| Crystal | Space group | Case | Functional | Remark | Result | measured |
|---|---|---|---|---|---|---|
| ScAlP2 | P4/mmm | - | SevenNet-l3i5 (machine-learned potential) | - | Voigt–Reuss–Hill shear modulus 32.81 GPa; isotropic Young's modulus in the Voigt–Reuss–Hill (VRH) scheme 88.42 GPa; C11 150.2 GPa; C12 81.51 GPa; C13 65.98 GPa; C33 143.6 GPa | - |
| wurtzite AlN | - | -2% uniaxial strain along [0001] | GLLB-SC | - | directional harmonic mean hole mass ⟨1/mh*⟩⁻¹ 0.723 mₑ | - |
| K2TiTeO6 | Amm2 | - | SevenNet-0 (machine-learned potential) | - | Voigt–Reuss–Hill shear modulus 78.97 GPa; isotropic Young's modulus in the Voigt–Reuss–Hill (VRH) scheme 192.1 GPa; Poisson's ratio νH in the Hill approximation 0.216; speed of sound (longitudinal, polycrystalline) 6.965 km/s; isotropic aggregate VS 4.192 km/s; Debye temperature from elastic wave velocities 588.2 K | - |
| KNbO3 | P4mm | +2.4% uniaxial strain along [100] | PBEsol+D3(BJ) | without LO-TO splitting | top zone-centre optical mode 557 cm-1 | unstrained KNbO3 (orthorhombic perovskite, Amm2): highest zone-centre phonon 600 cm⁻¹ (ceramic, 300 K, Raman) |